Crystal; Symmetry; System; Method; Remark; Result; experiment
VTi3O6; R3; -; HSE06; doubtful: it includes the strain energy of another functional's geometry; formation energy referenced to the R-3c phases of V2O3 and Ti2O3 -70.71 meV atom⁻¹; -
LaRu2Si2N; I4/mmm; -; HSE06; -; E_form -1.06 eV/atom; -
8H-SiC; P63mc; Mn substituting for Si (site 2 of 4), 3.12% Mn; LC-ωPBE; -; "total spin magnetic moment of the cell 3 Bohr magnetons; maximum local spin moment 3.185 Bohr magnetons"; -
Ti2Ru3Ni2Al3; P4mm; (110) surface, 8.5 Å film; HISS; -; work function φ 4.72 eV; -
NiFeSn2Zr2; P4212; -; PBEsol; -; theoretical E_gap 0.00 eV; -
Mo2W3Ta3; P-1; neutral Mo antisite on the Ta site (next to 8 W), 32-atom supercell, elemental reference states; HSE06; doubtful: it includes the strain energy of another functional's geometry; formation energy E_f 0.23 eV; -
Ti4LaCa3O12; Pm; S dopant on an O site (site 4 of 8), sublattice concentration 1/24; PBEsol; -; electronic density of states near the Fermi level (within about 0.4 eV) 0.231 states/eV per atom; -
zinc tungsten oxide; P21/c; -; r²SCAN+SOC; -; cell volume per atom 11.1 Å³/atom; ZnWO4 (P2/c): volume 11.03 Å³/atom (diffraction)
K3InF4; R3m; -; r2SCAN; -; effective mass of electrons 0.74 m₀; -
ScY4S4; I4/m; -; r2SCAN; -; cell volume per atom 22.1 Å³/atom; -
Sc4Ba3O9; R-3m; Rb dopant on a Ba site (9-fold site), x_Rb = 8.33%; mBEEF; doubtful: the moment doesn't fit the electron count, so bands are partly filled on this k-mesh; "total spin magnetic moment of the cell 0.826 Bohr magnetons; maximum local spin moment 0.042 Bohr magnetons"; -
Sn6S2SeTe3; C2/m; -; r2SCAN; -; theoretical E_LUMO − E_HOMO 0.000 eV; -
Sn3Ca5H; Fmmm; Sr dopant on a Ca site (4-fold site), sublattice concentration 1/20; PBEsol; -; substitution energy E_sub 0.25 eV; -
SnTaS4; C2/m; -; rVV10; -; E_form -0.80 eV/atom; -
ordered Hf0.25Zr0.75Zn2; P3m1; -; LDA; -; electronic density of states near the Fermi level (within about 0.4 eV) 0.974 states/eV per atom; -
V3PO7; -; (11-20) film, about 8 Å thick (on the ordered crystal's own axes), with Ti for the outermost V; r2SCAN; -; net magnetic moment μ 0.45 μ_B/atom; -
InCa3O; Pm-3m; -; r2SCAN; -; "lattice parameter a 4.871 Å; D_calc 3.606 g/cm³; mean nearest-neighbor separation 2.637 Å; average distance d_avg from Ca to the 2 nearest atoms 2.436 Å"; -
ordered Sn0.5Ge0.5; P63/mmc; (0001) facet, 7.1 Å thick hydrogen-passivated film; r²SCAN+D3(BJ); -; conduction band minimum below the vacuum level 4.26 eV; -
CsBiSTe; R3m; (11-20) surface, 6.5 Å film; r²SCAN+D4; -; surface energy γ 0.35 J m⁻²; -
Zr3CAs; Cmcm; Al dopant on an As site, sublattice concentration 1/6; optPBE-vdW; -; electronic density of states near the Fermi level (within about 0.4 eV) 0.533 states/eV per atom; -
Rh2Ga5; P-1; neutral B interstitial, 28-atom cell; HISS; -; electronic density of states near the Fermi level (within about 0.4 eV) 0.197 states/eV per atom; -
In4NP3; P3m1; neutral P vacancy (site 1 of 3), 32-atom supercell, elemental reference states; PBEsol+D3(BJ); doubtful: it includes the strain energy of another functional's geometry; formation energy E_f 2.26 eV; -
Co4Pt3; I4/mmm; (100) surface, 5.3 Å film; PBEsol; -; "electronic density of states near the Fermi level (within about 0.2 eV) 1.170 states/eV per atom; spin polarization around the Fermi energy -50.07 %; maximum local spin moment 1.934 Bohr magnetons"; -
wolframite InTaO4; P2/c; Pt substituting for Ta, 25% Pt; AM05; -; "theoretical largest gap near EF 1.893 eV; theoretical E_LUMO − E_HOMO 0.088 eV"; -